half-Heusler MnCuSb: calculated and measured properties

Band gap. Calculations give 0.00 eV with PBE, 0.00 eV with r2SCAN and 0.00 eV with r2SCAN+rVV10. Experiment gives 0 eV (a metal, no gap).

Bulk modulus. Calculations give 84 GPa with r2SCAN. Experiment gives 58.2 GPa (powder, synchrotron XRD in a diamond anvil cell).